First-principles data

Task: estimate the PET-MAD-S 1.6 (machine-learned potential) result for NbWAl2N4 (P3m1) (remark: without LO-TO splitting).
Answer: maximum zone-center phonon frequency (no LO-TO splitting) 844 cm-1

Task: estimate the PBEsol result for BeZn₃Te₄ (P3m1, no. 156) (applied [11̄00]–[0001] shear of +1.8%) (remark: without LO-TO splitting).
Answer: maximum zone-center phonon frequency (no LO-TO splitting) 461 cm-1

Task: estimate the r2SCAN result for CdZnSSe (Pmm2, no. 25) (+0.75% (100) biaxial strain) (remark: without LO-TO splitting).
Answer: maximum zone-center phonon frequency (no LO-TO splitting) 267 cm-1

Q: What does r2SCAN+D3(BJ) give for NbPtS2Se2 (P3m1) (remark: without LO-TO splitting)?
A: The maximum zone-center phonon frequency (no LO-TO splitting) is 360 cm-1.

Q: What does GFN1-xTB (tight binding) give for Ga₂PAs (P3m1, no. 156) (+2.4% (0001) biaxial strain) (remark: without LO-TO splitting)?
A: The maximum zone-center phonon frequency (no LO-TO splitting) is 296 cm-1.

Q: What does PET-OMat-S (machine-learned potential) give for a 2D slab of antimony(III) telluride (Sb₂Te₃) (remark: without LO-TO splitting)?
A: The maximum zone-center phonon frequency (no LO-TO splitting) is 168 cm-1.

Task: estimate the PET-MAD-S 1.6 (machine-learned potential) result for Sc2Cl3Br3 (Pm) (remark: without LO-TO splitting).
Answer: maximum zone-center phonon frequency (no LO-TO splitting) 334 cm-1

Q: What does PBE+SOC give for NaCuTe (P4/nmm, no. 129) (remark: without LO-TO splitting)?
A: The maximum zone-center phonon frequency (no LO-TO splitting) is 157 cm-1.

Q: What does MACE-MPA-0 (machine-learned potential) give for IrCoGe (P6₃/mmc, no. 194) (remark: without LO-TO splitting)?
A: The maximum zone-center phonon frequency (no LO-TO splitting) is 266 cm-1.

Task: estimate the PBE result for GaAl₃P₂As₂ (Pmm2, no. 25) (remark: without LO-TO splitting).
Answer: maximum zone-center phonon frequency (no LO-TO splitting) 432 cm-1

Q: What does SevenNet-l3i5 (machine-learned potential) give for TaNbC (P3m1, no. 156) (remark: without LO-TO splitting)?
A: The maximum zone-center phonon frequency (no LO-TO splitting) is 654 cm-1.

Task: estimate the MACE-MPA-0+D3(BJ) (machine-learned potential) result for CuInBr₄ (C2/m, no. 12) (remark: without LO-TO splitting).
Answer: maximum zone-center phonon frequency (no LO-TO splitting) 197 cm-1

Task: estimate the PBEsol result for C₃Si (P4̄m2, no. 115) (-2% (001) biaxial strain) (remark: without LO-TO splitting).
Answer: maximum zone-center phonon frequency (no LO-TO splitting) 1080 cm-1

Q: What does SevenNet-0 (machine-learned potential) give for PbTi₂SnO₆ (P4/mmm, no. 123) (remark: without LO-TO splitting)?
A: The maximum zone-center phonon frequency (no LO-TO splitting) is 663 cm-1.

Q: What does GFN1-xTB (tight binding) give for Ge₅Si₃ (P3m1, no. 156) (+1.5% (0001) biaxial strain) (remark: without LO-TO splitting)?
A: The maximum zone-center phonon frequency (no LO-TO splitting) is 318 cm-1.

Q: What does PBE give for ZrSnSe4 (P-4m2) (remark: without LO-TO splitting)?
A: The maximum zone-center phonon frequency (no LO-TO splitting) is 222 cm-1.

Task: estimate the PET-OMat-S (machine-learned potential) result for InAlN2 (Pmc21) (+2.4% biaxial strain in the (001) plane, other dimensions held) (remark: without LO-TO splitting).
Answer: maximum zone-center phonon frequency (no LO-TO splitting) 656 cm-1

Task: estimate the PET-OMat-S (machine-learned potential) result for Ba₂LaSbO₆ (R3̄, no. 148) (-2% (0001) biaxial strain) (remark: without LO-TO splitting).
Answer: maximum zone-center phonon frequency (no LO-TO splitting) 704 cm-1

Q: What does PBEsol give for InBP₂ (P3m1, no. 156) (remark: without LO-TO splitting)?
A: The maximum zone-center phonon frequency (no LO-TO splitting) is 700 cm-1.

Q: What does MACE-MPA-0 (machine-learned potential) give for Ba4PbZr5O15 (Cmmm) (remark: without LO-TO splitting)?
A: The maximum zone-center phonon frequency (no LO-TO splitting) is 737 cm-1.

Experimentally, WS2 (P63/mmc) has a highest zone-centre phonon of 438 cm⁻¹ (at 300 K, by infrared reflectance, on a pressed pellet).
Q: What does r2SCAN+D3(BJ) give for 2H-WS2 (P63/mmc) (remark: without LO-TO splitting)?
A: The maximum zone-center phonon frequency (no LO-TO splitting) is 444 cm-1.

Task: estimate the LDA result for ZrPCl (P3m1, no. 156) (-2.4% (0001) biaxial strain) (remark: without LO-TO splitting).
Answer: maximum zone-center phonon frequency (no LO-TO splitting) 377 cm-1

Task: estimate the r2SCAN result for a 2D slab of bismuth chloride (BiCl₃) (remark: without LO-TO splitting).
Answer: maximum zone-center phonon frequency (no LO-TO splitting) 252 cm-1

Task: estimate the LDA result for Ge₂BiSbTe₅ (R3m, no. 160) (remark: without LO-TO splitting).
Answer: maximum zone-center phonon frequency (no LO-TO splitting) 186 cm-1

Task: estimate the PBEsol result for TiGeO₄ (P4̄2₁m, no. 113) (at the lattice parameters of HfGeO₄) (remark: without LO-TO splitting).
Answer: maximum zone-center phonon frequency (no LO-TO splitting) 698 cm-1

Task: estimate the PBE result for CaCdF₄ (R3̄m, no. 166) (at the lattice parameters of PbCdF₄) (remark: without LO-TO splitting).
Answer: maximum zone-center phonon frequency (no LO-TO splitting) 277 cm-1

Q: What does PET-OMAD-S (machine-learned potential) give for Sn₂Pb₂Se₃Te (P4/mmm, no. 123) (remark: without LO-TO splitting)?
A: The maximum zone-center phonon frequency (no LO-TO splitting) is 112 cm-1.

Task: estimate the BLYP result for SrIn₂TiO₆ (R32, no. 155) (remark: without LO-TO splitting).
Answer: maximum zone-center phonon frequency (no LO-TO splitting) 632 cm-1

Q: What does SevenNet-0 (machine-learned potential) give for Ba₂ZrSnO₆ (P4/mmm, no. 123) (remark: without LO-TO splitting)?
A: The maximum zone-center phonon frequency (no LO-TO splitting) is 708 cm-1.

When PtS2 (P-3m1) is measured, the highest zone-centre phonon is 343 cm⁻¹ (film, Raman).
Q: What does optB88-vdW give for platinum disulfide (PtS₂) (P3̄m1, no. 164) (+3% axial strain along [11̄00] at fixed cross-section) (remark: without LO-TO splitting)?
A: The maximum zone-center phonon frequency (no LO-TO splitting) is 329 cm-1.

Q: What does MACE-MPA-0 (machine-learned potential) give for Co₂NiSn (Fm3̄m, no. 225) (remark: without LO-TO splitting)?
A: The maximum zone-center phonon frequency (no LO-TO splitting) is 195 cm-1.

Q: What does PBE give for La₅Pb₃ (P6₃/mcm, no. 193) (remark: without LO-TO splitting)?
A: The maximum zone-center phonon frequency (no LO-TO splitting) is 117 cm-1.